Compound; Symmetry; Theory; Volume [Å³ per atom]; lab value
PbUO2(SeO3)2; Pmc21; r²SCANh; 16.9; volume 16.25 Å³/atom (293 K, diffraction)
MgNiSnO4 (magnesium nickel tin oxide); P4122; r2SCAN; 11.4; -
C18H10O3NSF5; P21; HSE06+D3; 10.6; -
cubic antiperovskite Ca3SbN; -; r2SCAN; 22.8; volume 22.87 Å³/atom (diffraction)
rock-salt BN; -; r2SCAN; 5.3; BN (F-43m): volume 5.91 Å³/atom (diffraction)
K2LiFeO3; Cmme; r2SCAN; 14.6; -
Na3SbO4; P2/c; r2SCAN; 12.1; volume 12.21 Å³/atom (diffraction)
SrBe2N2 (strontium beryllium nitride); I4/mcm; r²SCAN+rVV10; 11.7; volume 11.93 Å³/atom (diffraction)
Nb2Fe3Si; P63/mmc; r2SCAN; 13.4; -
HoFeO3; Pnma; r²SCAN+U; 11.2; volume 11.22 Å³/atom (diffraction)
Ba3Ag4As4 (barium silver arsenide); Immm; r2SCAN; 24.9; -
ZrNb3C4; R-3m; r2SCAN; 11.7; -